First-principles data

With r2SCAN50, we obtain for CdCu2SiSe2Te2 [Fmm2] (-2.25% biaxial strain in the (100) plane) a computed minimum direct energy gap of 3.502 eV.
With r2SCAN, we obtain for Cu2SnBi [P3m1] an a-axis length of 4.250 Å, a lattice constant c of 20.48 Å, a calculated density of 9.429 g/cm3 and an average nearest-neighbor distance ⟨dNN⟩ of 2.640 Å.
Calculations on CdCu [P4/mmm] with mBEEF yield an atomic volume of 16 Å³/atom.
With PET-MAD-S 1.6 (machine-learned potential), we obtain for Cd4BeS5 [R3m] a bulk modulus K of 62 GPa.
With SevenNet-l3i5 (machine-learned potential), we obtain for intermetallic Fe3Al4 [I4/mmm] (remark: doubtful: the cell is unstable against strain in DFT) a C44 of 36.07 GPa, a Voigt-Reuss-Hill Poisson ratio ν_VRH of 0.358, a longitudinal sound speed in the polycrystalline material of 6.037 km s⁻¹, a transverse wave speed cT in a polycrystalline solid of 2.837 km s⁻¹ and a θD from the mean sound velocity of 408.2 K.
Calculations on ordered Cd0.2Hg0.8Se0.2Te0.8 [Imm2] with r2SCAN yield a bulk modulus K of 42 GPa.
Calculations on manganese mononitride (MnN) [I4/mmm] (+2% biaxial strain in the (100) plane, other dimensions held) with HSE06 yield a magnetization M of 0.0 μB per atom.
Calculations on intermetallic PdAg2Zn2 [R-3m] with PBEsol yield an atomic volume of 15 Å³/atom.
Calculations on MgAg2SnTe3Se [Amm2] (Cm order with 42% unlike pairs) with PET-OMat-S (machine-learned potential) yield a ΔHf of -0.4 eV/atom.
Calculations on SnNbS2Se2 [C2/m] (+4.5% shear strain between [010] and [001]) with HSE06+D3(BJ) yield a computed bandgap of 0.0 eV.
Calculations on cubic silver phosphate (+0.8% uniaxial strain along [001]) with HSE06 yield an E_onset (α = 10 μm⁻¹) of 5.185 eV, an optical reflectivity at a wavelength of 589 nm of 8.672 %, a refractive index at a wavelength of 589 nm of 1.835, an extinction coefficient κ (λ = 589 nm) of 0.008, a refractive index at a wavelength of 193 nm of 2.163 and an extinction coefficient κ (λ = 193 nm) of 0.457. As measured, unstrained Ag3PO4 (cubic H2_1, P-43n) has a refractive index of 1.975 (at 589 nm).
Calculations on NiSbO4 [I41md] with MACE-MPA-0 (machine-learned potential) (remark: without LO-TO splitting) yield a highest optical phonon frequency at Γ of 732 1/cm.
With PBEsol, we obtain for Sn6Pb5Si5 [P3m1] an atomic volume of 31 Å³/atom.
Calculations on Ca2CuGe2 (calcium copper germanide) [C2/m] with PET-OMat-S (machine-learned potential) yield a ΔHf of -0.5 eV/atom.
With LDA, we obtain for intermetallic Cr3Sn [Pm-3n] an atomic volume of 13 Å³/atom.
Calculations on BiNS2F6 [Cmmm] with GW (G0W0@HSE06) yield a computed bandgap of 5.6 eV.
With MS-PBEl, we obtain for tantalum disulfide (TaS2) [P42/mnm] (remark: doubtful: it includes the strain energy of another functional's geometry) a ΔHf of -0.8 eV/atom. Experiment gives TaS2 (hexagonal) a formation enthalpy of -354 kJ/mol (298 K).
Calculations on FeAuBi4 [P2/m] with BEEF-vdW yield an atomic volume of 28 Å³/atom.
With PBEsol, we obtain for intermetallic IrNi5 [Cmmm] an atomic volume of 11 Å³/atom.
With r2SCAN+SOC, we obtain for Ta3MoN2 (tantalum molybdenum nitride) [P3m1] (+1.5% biaxial strain in the (0001) plane) an atomic volume of 13 Å³/atom.
With r2SCAN+D3(BJ), we obtain for SnZr2SSe5 [Cm] (remark: doubtful: the gap is so narrow that the bands may be inverted) an electron effective mass m* of 0.43 m_0.
Calculations on 3R-MoS2 [R3m] (+1.5% shear strain between [1-100] and [0001]) with rev-vdW-DF2 (remark: doubtful) yield an electron effective mass m* of 0.65 m_0. Experiment gives MoS2 (P63/mmc) an electron mass of 0.85 m_e (approximate, electron-doped surface layer, density of order 1e13 cm-2, ARPES).
Calculations on magnesium phosphide (Mg3P2) [C2/m] with SevenNet-0 (machine-learned potential) yield an atomic volume of 20 Å³/atom. Experiment gives Mg3P2 (Pn-3m) a volume of 20.75 Å³/atom (diffraction).
With LDA, we obtain for TiVS2 (titanium vanadium sulfide) [P-31m] (remark: doubtful: it includes the strain energy of another functional's geometry) a ΔHf of -1.4 eV/atom.
With MACE-MPA-0 (machine-learned potential), we obtain for Cd2SnGeP4 [Ama2] a lowest Γ-point phonon frequency excluding acoustic modes (imaginary reported as negative) of 29.53 1/cm.
Calculations on intermetallic CrWRh10 [Cm] with PBEsol yield a mean density of states in a window of roughly ±0.4 eV centred on EF of 1.101 states/eV per atom.
With PBE0-1/3, we obtain for Ca2As2O7 [P-1] an E_onset (α = 10 μm⁻¹) of 8.096 eV, an optical reflectivity at a wavelength of 589 nm of 5.565 %, a refractive index at a wavelength of 589 nm of 1.617, an extinction coefficient κ (λ = 589 nm) of 0.000, a refractive index at a wavelength of 193 nm of 1.777 and an extinction coefficient κ (λ = 193 nm) of 0.000.
With r2SCAN, we obtain for Pb2CaNP [P4/mmm] (on the lattice of Pb2CaNAs) a mean density of states in a window of roughly ±0.2 eV centred on EF of 0.357 states/eV per atom.
With SOGGA11, we obtain for Lu6TeO12 [R-3] a computed minimum direct energy gap of 3.293 eV.
Calculations on intermetallic TaIr [Pmma] with optB86b-vdW (remark: doubtful: it includes the strain energy of another functional's geometry) yield a ΔHf of -0.6 eV/atom.
Calculations on Cr3Ir [Pm-3n] with GAM (remark: doubtful: the average over energy may be far from the value at the Fermi level itself, and can even change the other way) yield a mean density of states in a window of roughly ±0.2 eV centred on EF of 1.573 states/eV per atom.
With r2SCAN, we obtain for ordered Hf0.5Zr1.5NiGeSi [Cm] a computed bandgap of 0.0 eV.